compound, space group, functional, computed VBM–CBM gap [eV], measured
SnRh₂Ca₈, C2/m, r²SCAN, 0.00, -
Mn₄UP₂, P4₂/mnm, r²SCAN, 0.00, -
VMn₂O₉, P2₁, r2SCAN+U+rVV10, 0.86, -
CuCa₂P, P2₁/m, HSE06, 0.19, -
Mo₃Ag₂Te₃O₁₆, C2, HSE06, 3.30, band gap = 2.85 eV
Mg2ZnMoN4, I-42m, HSE06, 2.75, -
Ca₄SbAs₂, I4̄2d, HSE06, 0.00, -
Mg₄Bi₂O₉, P3̄c1, HSE06, 2.85, -